{"formula": "Mg5Au4Bi", "sg": "P4/mmm", "xc": "DFT (PBEsol)", "shear modulus G [GPa]": 19, "E-modulus [GPa]": 52}
{"formula": "Mn5V4O12", "sg": "C2/c, monoclinic", "xc": "derived from displacements and Berry phases for the dielectric response (r²SCAN+U)", "wavenumber of the lowest infrared-active vibration [cm^-1]": 88}
{"formula": "Cu2InAlSe2S2", "sg": "P1", "xc": "strained cells' levels (r²SCAN, without spin-orbit coupling)", "CBM deformation potential E_def [eV]": 5.3}
{"formula": "SrGe4O9", "sg": "P321, trigonal", "xc": "r2SCAN meta-GGA", "calculated density [g/cc]": 4.87, "energy above the lowest-energy combination of other phases [meV/atom]": -7, "E_coh [eV per atom]": 5.14}
{"formula": "Y4AgIn3", "sg": "P4/mmm, tetragonal", "xc": "r2SCAN meta-GGA", "remark": "the magnetic order is undecided", "maximum atomic magnetic moment μ_max [μB]": 0.07, "magnetic polarization J [T]": 0.01, "Fermi-level spin polarization magnitude [%]": 10, "energy gain of the FM state over the most stable alternative spin configuration [meV per magnetic atom]": 0.0}
{"formula": "Sc2Si2O7", "sg": "P21/c", "xc": "Boltzmann equation in r²SCAN", "fraction of the phonon thermal conductivity carried by interband tunneling at room temperature (r2SCAN BTE) [%]": 6.22, "r2SCAN Boltzmann-transport lattice thermal conductivity anisotropy (highest/lowest direction) at room temperature": 1.19, "κ_lat along the lowest-conductivity axis (T = 300 K, BTE, r²SCAN) [W m⁻¹ K⁻¹]": 7.46, "r2SCAN Boltzmann-equation mean phonon linewidth relative to frequency at room temperature [%]": 1.61, "isotropic average of the lattice thermal conductivity tensor at room temperature (Boltzmann transport, r2SCAN meta-GGA) [W m⁻¹ K⁻¹]": 7.93, "r²SCAN κl,avg at room temperature and grain size d = 20 nm [W m⁻¹ K⁻¹]": 3.36, "experiment": "Sc2Si2O7 (C2/m): thermal conductivity 9.3 W/(m K) (polycrystal, 295 K, steady-state thermoreflectance)"}
{"formula": "Mg2Pd2Ga(11-3) surface", "sg": "C2/c, monoclinic", "xc": "r2SCAN meta-GGA", "electron work function [eV]": 4.12}
{"formula": "CdSbSe2Cl(101) surface", "sg": "Pnma, orthorhombic", "xc": "r²SCAN+rVV10", "specific surface energy [J/m2]": 0.30}
{"formula": "defect chalcopyrite CdGa2Se4", "sg": "I-4", "xc": "r²SCAN+rVV10", "calculated density [g/cc]": 5.28, "energy above the lowest-energy combination of other phases [meV/atom]": -18, "E_coh [eV per atom]": 3.33, "experiment": "density 5.32 g/cm³ (defect chalcopyrite)"}
{"formula": "O3-type sodium cobalt oxide", "xc": "r²SCAN+U", "total magnetic moment per atom [μB/atom]": 0.00}
{"formula": "CsAsF4 (cesium tetrafluoroarsenate(III))", "sg": "P2_1, monoclinic", "case": "(001) surface plane", "xc": "r2SCAN meta-GGA", "E_vac − E_VBM [eV]": 7.17}
{"formula": "L12 MnNi3", "sg": "Pm-3m", "xc": "r²SCAN+DMFT at 600 K with a fixed double counting", "DMFT-calculated visible light transmission (VLT) through a 10 nm metal layer [%]": 22, "band gap in the paramagnetic state (DMFT optics) [eV]": 0.0, "DMFT optical spectral weight below 0.5 eV relative to band theory [%]": 59, "DMFT absorption coefficient at 5000 nm [per μm]": 35.9, "DMFT-calculated reflectivity R at λ = 5000 nm [%]": 88, "share of incident solar energy absorbed by a flat surface in DMFT [%]": 31.3, "experiment": "band gap 0 eV (ordered fcc, metallic, no gap)"}
{"formula": "SrLu2S4", "sg": "Pnma", "case": "(101) surface", "xc": "r2SCAN meta-GGA", "specific surface energy [J/m2]": 0.82}
{"formula": "Sn3Sb4", "sg": "R-3m", "case": "spin-orbit: if heavy", "xc": "Eliashberg theory (on r²SCAN's linear response, with PBEsol's spin-orbit correction)", "ξ_clean (r²SCAN, incl. spin-orbit coupling correction, if any) [nm]": 440, "spread of the SC gap Δ(k) over the FS (r2SCAN, incl. any SOC correction) [%]": 38, "λ⟨ω²⟩ (r2SCAN, with any SOC correction) [meV²]": 59}
{"formula": "Y3Te2Se2(001) surface", "sg": "C2/m, monoclinic", "xc": "r²SCAN+rVV10", "electron work function [eV]": 4.05}
{"formula": "Cs2AgTaTe4", "sg": "Fddd, orthorhombic", "xc": "strained cells' levels (r²SCAN, without spin-orbit coupling)", "deformation potential E_def of the valence band [eV]": 0.6}